Formula & Symmetry & Theory & Theoretical band gap [eV] & experiment \\
\hline
MgSc$_2$S$_4$ (magnesium scandium sulfide) & C2/m & hybrid DFT (HSE06) & 1.69 & MgSc2S4 (Fd-3m): band gap 3.0 eV (powder, 300 K, optical) \\
Ba$_3$InSb$_4$Y & #62 & hybrid DFT (HSE06) & 0.68 & - \\
LaGaHf$_2$O$_6$ & Pmc2$_1$ & hybrid DFT (HSE06) & 3.68 & - \\
BBi & F-43m & r²SCAN+rVV10 & 0.47 & - \\
Sc$_3$B & P6$_3$/mmc & DFT (r2SCAN) & 0.00 & - \\
Ta$_3$Fe$_2$Si & C2 & DFT (r2SCAN) & 0.00 & - \\
BeB$_9$O$_{13}$(OH)$_3$ & P1 & hybrid DFT (HSE06) & 9.56 & - \\
MgAl$_2$GeO$_6$ & P2$_1$/c & DFT (r2SCAN) & 4.08 & - \\